Computed values

Q: What does PBEsol give for CsCl-type CsBr?
A: The volume per atom is 38.0 Å3/atom.

Task: estimate the PBEsol result for TaRe2 (P-3m1, no. 164).
Answer: volume per atom 15.5 Å3/atom

Q: What does revTPSS give for CsCl-type HfOs?
A: The volume per atom is 16.7 Å3/atom.
In experiments on HfOs (Pm-3m), the volume is 16.99 Å³/atom (diffraction).

Q: What does PBEsol give for SiOs (Pm-3m)?
A: The volume per atom is 12.6 Å3/atom.
Experiment gives SiOs (P213) a volume of 13.22 Å³/atom (diffraction).

Q: What does PBE give for Li2O (Fm-3m)?
A: The volume per atom is 8.3 Å3/atom.
Measurements on it find a volume of 8.18 Å³/atom (diffraction).

Q: What does PET-MAD-S 1.6 (machine-learned potential) give for c-BAs (-1.5% uniaxial strain parallel to [110])?
A: The volume per atom is 13.5 Å3/atom.
Experimentally, unstrained BAs (F-43m) has a volume of 13.63 Å³/atom (diffraction).

Task: estimate the LDA result for Li4Cl3F (Pm-3m).
Answer: volume per atom 13.7 Å3/atom

Task: estimate the MACE-MPA-0 (machine-learned potential) result for LiMg2P2 (I4/mmm, no. 139).
Answer: volume per atom 19.0 Å3/atom

Q: What does PBEsol give for rock salt SrO (Fm-3m, no. 225) (at 12 gigapascals)?
A: The volume per atom is 15.3 Å3/atom.
Measurements on SrO (Fm-3m) at ambient pressure find a volume of 17.01 Å³/atom (diffraction).

Q: What does Stillinger-Weber (force field) give for zinc-blende ZnSe (F-43m) (+1.6% biaxial strain in the (001) plane)?
A: The volume per atom is 23.1 Å3/atom.
In the lab, unstrained ZnSe (F-43m) shows a volume of 22.76 Å³/atom (diffraction).

Q: What does LAK give for hexagonal La2O2S (P-3m1) (+0.8% biaxial strain in the (0001) plane)?
A: The volume per atom is 20.6 Å3/atom.
In experiments on unstrained La2O2S (P-3m1), the volume is 19.70 Å³/atom (diffraction).

Q: What does r2SCAN+rVV10 give for calcite CaCO3 (R-3c)?
A: The volume per atom is 12.2 Å3/atom.
Experiment gives CaCO3 (R-3c) a volume of 12.25 Å³/atom (diffraction).

Q: What does PET-OMat-S (machine-learned potential) give for B1 KF?
A: The volume per atom is 19.9 Å3/atom.
Experimentally, it has a volume of 19.11 Å³/atom (diffraction).

Q: What does LDA give for RhAl3 (Pm-3m, no. 221)?
A: The volume per atom is 13.9 Å3/atom.

Task: estimate the PBEsol result for TiSiC2 (P-4m2, no. 115) (+1% (110) biaxial strain).
Answer: volume per atom 11.7 Å3/atom

Q: What does MACE-MPA-0 (machine-learned potential) give for Ru2Ge3 (I4/mmm, no. 139)?
A: The volume per atom is 14.6 Å3/atom.
When Ru2Ge3 (Pbcn) is measured, the volume is 14.68 Å³/atom (diffraction).

Q: What does r²SCAN give for V (Im-3m) (at 12 GPa)?
A: The volume per atom is 12.7 Å3/atom.
In experiments on V (Im-3m) at ambient pressure, the volume is 13.94 Å³/atom (diffraction).

Task: estimate the PBEsol result for Ti2InN (P6_3/mmc, no. 194).
Answer: volume per atom 14.0 Å3/atom

Q: What does LDA give for Ca3NSb (Pm-3m, no. 221)?
A: The volume per atom is 21.4 Å3/atom.
Measurements on it find a volume of 22.87 Å³/atom (diffraction).

Q: What does SevenNet-l3i5 (machine-learned potential) give for LuInO3 (R-3c, no. 167)?
A: The volume per atom is 14.1 Å3/atom.

Task: estimate the r²SCAN result for SbI (P63/mmc).
Answer: volume per atom 31.4 Å3/atom

Task: estimate the LDA result for TaNi2Ga (Fm-3m, no. 225).
Answer: volume per atom 12.5 Å3/atom
When it is measured, the volume is 13.05 Å³/atom (diffraction).

Task: estimate the PBE result for GaBAs2 (P-4m2, no. 115) (+2% (001) biaxial strain).
Answer: volume per atom 19.0 Å3/atom

Task: estimate the r2SCAN+rVV10 result for 2H-SiC (P6_3mc, no. 186).
Answer: volume per atom 10.3 Å3/atom
When it is measured, the volume is 10.34 Å³/atom (diffraction).

Q: What does PBEsol give for Ni2RuGa3 (P-3m1)?
A: The volume per atom is 12.5 Å3/atom.

Task: estimate the PET-OMat-S (machine-learned potential) result for β-cristobalite SiO2 (I-42d, no. 122) (at 8 gigapascals).
Answer: volume per atom 12.2 Å3/atom
Experimentally, SiO2 (P3121) at ambient pressure has a volume of 12.58 Å³/atom (diffraction).

Q: What does GFN1-xTB (tight binding) give for GaAlP2 (P-4m2, no. 115)?
A: The volume per atom is 21.9 Å3/atom.

Task: estimate the PBE result for Zr2TiB6 (R-3m, no. 166).
Answer: volume per atom 9.8 Å3/atom

Q: What does PBEsol give for body-centered tetragonal In (at 0.5 gigapascals)?
A: The volume per atom is 25.3 Å3/atom.
Measurements on In (I4/mmm) at ambient pressure find a volume of 25.49 Å³/atom (diffraction).

Q: What does r²SCAN give for hcp Sc (P6_3/mmc, no. 194) (-3% uniaxial strain parallel to [0001])?
A: The volume per atom is 24.4 Å3/atom.
When unstrained Sc (P63/mmc) is measured, the volume is 25.00 Å³/atom (diffraction).

Q: What does PET-OMAD-S (machine-learned potential) give for O3-NaScO2?
A: The volume per atom is 11.6 Å3/atom.
Measurements on NaScO2 (R-3m) find a volume of 11.77 Å³/atom (diffraction).

Task: estimate the PBE+D4 result for NaCl-type BaTe (at 3 gigapascals).
Answer: volume per atom 39.5 Å3/atom
In the lab, BaTe (Fm-3m) at ambient pressure shows a volume of 42.62 Å³/atom (diffraction).